Calculated properties

tetragonal Rh3Mn2Cd (space group P4/mmm, No. 123) by GGA-PBEsol => volume 14.2 Å³/atom
monoclinic C3BrN (space group P21/m, No. 11) by HSE06+BSE => binding energy of the lowest direct exciton 2.525 eV
CoPt3Al12 (space group P4/mmm), -1.5% biaxial strain in the (001) plane by HSE => density of states within about 0.4 eV of the Fermi level 0.300 states/eV per atom
tetragonal SnKTe2 (space group I4/mcm, No. 140) by HSE (remark: doubtful: it includes the strain energy of another functional's geometry) => formation energy -0.60 eV/atom
rhombohedral indium fluoride (space group R-3c, No. 167) by HSE06@PBE => computed smallest direct gap 6.395 eV; vs measured: band gap = 8.2 eV
Si2GeO6 (space group C2) by AM05 => computed smallest direct gap 4.924 eV
ZrRuFeSi (space group F-43m) by B1WC => computed band gap 1.49 eV
sigma-phase AlTa2, +3.6% (110) biaxial strain, out-of-plane dimension fixed by EAM (force field) => energy relative to the unstrained cell 48.36 meV/atom, mean in-plane stress, positive in tension 11.30 GPa
orthorhombic Mo3WS2Te6 (space group Imm2, No. 44), +1.5% (010) biaxial strain, out-of-plane dimension fixed by r²SCAN+rVV10 => mean electron effective mass 0.59 m_e
rhombohedral PtSrBr6 (space group R-3, No. 148), keeping the SrNiBr6 lattice by HSE => computed band gap 2.48 eV
tetragonal Mn2GdSi2 (space group I4/mmm, No. 139), (001) biaxial strain, ε = -0.8% by PBEsol+SOC => net magnetic moment 2.05 μB/atom; vs measured: unstrained Mn2GdSi2 (tetragonal ThCr2Si2-type, I4/mmm): saturation moment per atom = 0.9 μB (5 K, vibrating sample magnetometry)
MnRu3 (space group Pmmn), +2.4% biaxial strain in the (001) plane by GGA-PBEsol => volume 13.0 Å³/atom